Simulation summary

| Crystal | experimental value | Functional | V/N [Å³ per atom] |
|---|---|---|---|
| ThCr2Si2-type Fe2BaAs2 | volume = 20.43 Å³/atom (293 K, diffraction) | PET-OMat-S (machine-learned potential) | 20.1 |